Simulation summary

HISS gives B1 In2 N1 P2 (space group Cm) (uniaxial strain ∥ [001]: -0.75%) a computed band gap of 0.86 eV. rMS-RPBEl gives MnGa4 (space group Im-3m) (+1% biaxial strain in the (111) plane) a computed band gap of 0.00 eV. When unstrained MnGa4 (Im-3m) is measured, the band gap is 0 eV (a metal, no gap).